{"formula": "BeMn2S2Se", "sg": "P3m1", "case": "on the lattice of BeZn2S2Se", "xc": "PBE", "net magnetic moment μ [μB per atom]": 1.59}
{"formula": "ordered W0.5Mo0.5Ru3", "sg": "P-6m2, #187", "case": "(11-20) biaxial strain, ε = -4.5%", "xc": "r2SCAN+SOC", "density of states within about 0.2 eV of the Fermi energy [states/eV per atom]": 0.942}
{"formula": "Ni2Zn2SbAs", "sg": "P4mm", "case": "-0.5% uniaxial strain along [001]", "xc": "PET-OMat-S (machine-learned potential)", "lowest Γ-point phonon frequency excluding acoustic modes (imaginary reported as negative) [1/cm]": 83.56}
{"formula": "ordered GaTe0.5Se0.5", "sg": "R3m, #160", "xc": "PBE+D3(BJ)", "computed direct gap E_g,dir [eV]": 0.370, "experiment": "GaTe0.5Se0.5 (alloy, monoclinic, C2/m): band gap = 1.8 eV (nanostructure, photoluminescence)"}
{"formula": "ZrNa3F8", "sg": "Cmcm, #63", "xc": "PBE", "formation energy from the elements [eV/atom]": -2.94}
{"formula": "WMo3Se3S3Te2", "sg": "Pm", "xc": "HSE06@PBE", "computed E_g [eV]": 1.10}
{"formula": "fluorite-type PtGa2", "sg": "Fm-3m", "xc": "optB86b-vdW", "density of states within about 0.2 eV of the Fermi energy [states/eV per atom]": 0.412, "average Fermi velocity [10⁵ m/s]": 9.956, "VRH shear modulus G [GPa]": 20.28, "VRH Young's modulus [GPa]": 57.53, "elastic stiffness coefficient c11 [GPa]": 137.5, "elastic stiffness coefficient c12 [GPa]": 108.5}
{"formula": "ordered Sn0.5Ge0.5Se", "sg": "Pmc21, #26", "xc": "rev-vdW-DF2", "computed direct gap E_g,dir [eV]": 0.882}
{"formula": "Cu2SrAs2", "sg": "I4/mmm, #139", "case": "at the lattice parameters of SrPd2As2", "xc": "PBEsol", "mean nearest-neighbor separation [Å]": 2.670, "average distance from the Cu site to its 4 nearest neighbors [Å]": 2.497}
{"formula": "AuGa3In2As6", "sg": "P3m1, #156", "xc": "PET-OMAD-S (machine-learned potential)", "K_0 [GPa]": 61}
{"formula": "Ag2GeWSe6", "sg": "R3, #146", "xc": "PBE", "remark": "doubtful: it includes the strain energy of another functional's geometry", "formation energy from the elements [eV/atom]": -0.10}
{"formula": "rock-salt CaS", "sg": "Fm-3m", "case": "-0.75% biaxial strain in the (001) plane", "xc": "PBE+D3", "computed E_g [eV]": 2.54, "experiment": "unstrained CaS (Fm-3m): band gap = 4.41 eV"}
{"formula": "Nb2Se3Te", "sg": "P-6m2", "case": "P3m1 order with 15% unlike pairs", "xc": "PBE+D3(BJ)", "formation energy from the elements [eV/atom]": -0.76}
{"formula": "Sn2Ge2STe3", "sg": "Cm, #8", "case": "(010) biaxial strain, ε = +1%", "xc": "PBE", "first-shell Sn bond distance (max.) [Å]": 3.385, "lattice strain Δd/d_0 of the (010) planes [%]": -0.494}
{"formula": "MnFeNi6", "sg": "Fm-3m", "case": "-2.25% biaxial strain in the (001) plane, other dimensions held", "xc": "PBE", "net magnetic moment μ [μB per atom]": 1.21}
{"formula": "Ag4CuNiIn2", "sg": "Pmm2", "xc": "PBE", "density of states within about 0.2 eV of the Fermi energy [states/eV per atom]": 0.403}
{"formula": "AlB5N6", "sg": "R32, #155", "case": "(0001) biaxial strain, ε = -2%", "xc": "GFN1-xTB (tight binding)", "effective mass of electrons [mₑ]": 1.19}
{"formula": "ordered Ga0.5Al0.5As", "sg": "P3m1, #156", "case": "(0001) biaxial strain, ε = +1.2%", "xc": "LAK", "computed E_g [eV]": 1.46}
{"formula": "PbSc2S4", "sg": "Pnma, #62", "xc": "HSE06", "computed E_g [eV]": 2.52}
{"formula": "WPdSi", "sg": "I4mm", "case": "on the lattice of WGeSi", "xc": "RPBE+SOC", "density of states within about 0.2 eV of the Fermi energy [states/eV per atom]": 0.877, "average Fermi velocity [10⁵ m/s]": 3.912}
{"formula": "Cd4HgSe5", "sg": "I-4m2", "xc": "PBEsol+D3(BJ)", "K_0 [GPa]": 57}
{"formula": "gamma-CuI", "sg": "F-43m, #216", "case": "-2.25% biaxial strain in (111), no Poisson relaxation", "xc": "PBEsol+D3", "hole conductivity effective mass (directional harmonic mean) [mₑ]": 0.415, "strain energy per atom [meV per atom]": 11.08, "average of the two in-plane principal stresses (tension taken as positive) [GPa]": -3.293, "experiment": "unstrained CuI (F-43m): hole mass = 1.4 m_e (from emission band temperature shift, exciton-electron collision emission)"}
{"formula": "SiO2", "sg": "P6322", "case": "-1.2% biaxial strain in the (0001) plane", "xc": "SevenNet-0+D3(BJ) (machine-learned potential)", "lowest Γ-point phonon frequency excluding acoustic modes (imaginary reported as negative) [1/cm]": -29.36}
{"formula": "SnSi7C8", "sg": "P3m1", "xc": "GFN1-xTB (tight binding)", "effective mass of electrons [mₑ]": 0.74}
{"formula": "ordered In0.5Ga0.5S", "sg": "P-6m2, #187", "xc": "MACE-MPA-0+D3(BJ) (machine-learned potential)", "elastic stiffness coefficient c44 [GPa]": 6.52, "Poisson's ratio from the Hill-averaged bulk and shear moduli": 0.230}
{"formula": "wurtzite AlN", "sg": "P63mc", "case": "+1.6% uniaxial strain along [0001]", "xc": "MEAM (force field)", "strain energy per atom [meV per atom]": 2.033, "uniaxial tensile stress (negative in compression) [GPa]": 3.984}
{"formula": "Ga5Al3N8", "sg": "Cm", "case": "+2.4% biaxial strain in the (001) plane", "xc": "PBE", "cell parameter a [Å]": 11.28, "b lattice parameter [Å]": 6.521, "cell length c [Å]": 5.111, "volumetric mass density [g/cc]": 4.783, "mean nearest-neighbor separation [Å]": 1.942, "shortest N–neighbor distance in the first coordination shell [Å]": 1.909}
{"formula": "BaAu2", "sg": "P6/mmm", "xc": "PBEsol", "average Fermi velocity [10⁵ m/s]": 6.768}
{"formula": "GeCO4", "sg": "F-43m, #216", "xc": "LAK", "effective mass of electrons [mₑ]": 0.50}
{"formula": "TiSrO3", "sg": "Amm2, #38", "case": "(010) biaxial strain, ε = +1%", "xc": "r2SCAN", "volume per atom [Å³/atom]": 12.2, "experiment": "unstrained TiSrO3 (Pm-3m): volume = 11.91 Å³/atom (diffraction)"}
{"formula": "Fe3Zn", "sg": "Fm-3m", "case": "at 5 GPa", "xc": "WC", "net magnetic moment μ [μB per atom]": 1.66}
{"formula": "ordered Ge0.5Si0.5C", "sg": "P3m1, #156", "xc": "PBEsol", "hole conductivity effective mass (directional harmonic mean) [mₑ]": 0.560}